{"compound": "Co7Ge2Si2", "space_group": "P3m1", "method": "DFT (r2SCAN)", "magnetic moment per atom [μB/atom]": 0.48}
{"compound": "half-Heusler MnPtSn", "space_group": "F-43m", "method": "DFT-PBEsol", "magnetic moment per atom [μB/atom]": 1.19, "experiment": "net moment = 1.14 μB/atom"}